HSE06 predicts that tetragonal Pt4Zr3As4 (space group I-42m, #121) has a mean atomic volume of 20.6 A^3/atom.
r2SCAN gives trigonal CuScS2 (space group P3m1, #156) a mean atomic volume of 18.1 A^3/atom. Measurements on it find a volume of 18.40 Å³/atom (diffraction).